First-principles data

r2SCAN+rVV10 gives Cs3NdPm2Te6 in #12 (remark: 4f levels left out) a formation energy relative to the convex hull of 0.0 meV per atom, a crystallographic density D_x of 5.43 g cm⁻³ and a formation energy E_f calculated with spin–orbit coupling (SOC) of -1.672 eV atom⁻¹. DFT-r2SCAN gives ordered MnNiGe0.5Si0.5 in #26 a saturation magnetization of 0.98 T and a spin polarisation at the Fermi level of -28 %. DFT-r2SCAN predicts that FrReF6 in #166 has an electron occupation of the 5d subshell per rhenium atom of 4.0, an occupied Re 5d band centre relative to the VBM of -5.06 eV, an electron occupation of the 2p subshell per fluorine atom of 5.5 and an occupied F 2p band centre relative to the VBM of -5.14 eV. DFT-r2SCAN gives SrCaCuAs2 in #36 a formation energy of -0.99 eV atom⁻¹. DFT-r2SCAN predicts that Ta12NbO33 in #5 has a Nb-site V_zz of 7.86 ×10²¹ V/m², an electric field gradient asymmetry η at the niobium nucleus of 0.06, a magnitude of C_Q(Nb) of 60.8 MHz and a highest-frequency Nb NQR line of 10.1 MHz. DFT-HSE06 predicts that Cs2(SH)Cl in #129 has a computed bandgap energy of 5.00 eV. DFT-r2SCAN predicts that C14 Laves phase Li2Ca in #194 has a formation energy of -0.02 eV atom⁻¹. Experimentally, it has a formation enthalpy of -8.099 kJ/mol (solution calorimetry in liquid Al). DFT-r2SCAN predicts that CaPd(BO3)2 in #148 has a ∂E_g/∂p of 13.7 meV/GPa, a computed change in band gap per unit volumetric strain of -1.73 eV, a computed volume deformation potential of the minimum direct band gap of -2.29 eV and a bulk modulus under hydrostatic loading of 126 GPa. r2SCAN+rVV10 predicts that BaGdAgS3 in #63 has a net magnetic moment μ of 0.00 Bohr magnetons per atom. r2SCAN+rVV10 predicts that Tl2SrZrSe4 in P2/m has a Sr-site V_zz of -2.99 ×10²¹ V/m², an electric field gradient asymmetry η at the strontium nucleus of 0.67, a magnitude of C_Q(Sr) of 22.1 MHz, a highest-frequency Sr NQR line of 3.54 MHz, a Zr-site V_zz of -7.10 ×10²¹ V/m² and an electric field gradient asymmetry η at the zirconium nucleus of 0.22. DFT-r2SCAN gives Ag3Bi2SnSe6 in C2/m an average Bader charge of Ag of 0.40 e, an average Bader charge of Bi of 1.10 e, an average Bader charge of Sn of 1.04 e and an average Bader charge of Se of -0.74 e. DFT-HSE06 gives NbSiO4 in I41/amd a largest unsigned sphere-projected magnetic moment among niobium sites of 0.56 μB. r2SCAN+U gives KAgPu2Cl8 in #10 a computed bandgap energy of 2.01 eV. DFT-r2SCAN gives SrAg2Al5 in #71 an imaginary part of the interband dielectric function at 0.5 eV of 29, an imaginary part of the interband dielectric function at 0.75 eV of 24, an imaginary part of the interband dielectric function at 1 eV of 18, an imaginary part of the interband dielectric function at 1.25 eV of 22, an imaginary part of the interband dielectric function at 1.5 eV of 32 and an imaginary part of the interband dielectric function at 2 eV of 32. DFT-r2SCAN gives Ba2Pd6ZnP in #166 a DOS(E_F) of 0.74 per eV per atom. DFT-r2SCAN predicts that NbGa3 in I4/mmm has a (ρλ)_max (worst transport axis) of 59.3 ×10⁻¹⁶ Ω m².